As measured, CdS (P63mc) has an ionisation energy of 7.21 eV. With GGA-PBE, we obtain for hexagonal cadmium monosulfide(10-10) surface (14.3 Å thin film) an ionization energy of 5.90 eV.

As measured, Sc2Si2O7 (C2/m) has a volume of 11.47 Å³/atom (diffraction). With SevenNet-l3i5 (machine-learned potential), we obtain for thortveitite (Sc2Si2O7) (C2/m) a volume of 11.8 Å³/atom.

With SevenNet-l3i5 (machine-learned potential), we obtain for AgCuO2(010) surface (C2/m, #12) (7.1 Å thin film) a surface energy of 1.35 J/m2.

Calculations on a neutral zinc self-interstitial (Zn_i) in ordered Cd0.5Zn0.5O (R3m, #160) (28-atom supercell, referenced to the pure elements) with LDA (remark: doubtful: it includes the strain energy of another functional's geometry) yield a formation energy of 0.27 eV.

Calculations on half-Heusler NiMnSb with GGA-PBEsol (remark: doubtful: the average over energy may be far from the value at the Fermi level itself, and can even change the other way) yield a spin polarisation near the Fermi level of 94.96 %.

With LDA, we obtain for a sheet of ordered Sn0.5Ge0.5SSe (Pm, #6) (thickness 1 layer) (remark: doubtful) an ionization energy of 6.29 eV.

Calculations on a sheet of WSSe (Cm, #8) (thickness 1 layer) with LDA (remark: doubtful: it includes the strain energy of another functional's geometry) yield a formation energy of -0.75 eV/atom.

Calculations on Hf2Zr2CN3 (R3m) with optB88-vdW yield a density of states within about 0.4 eV of the Fermi level of 0.285 states/eV per atom.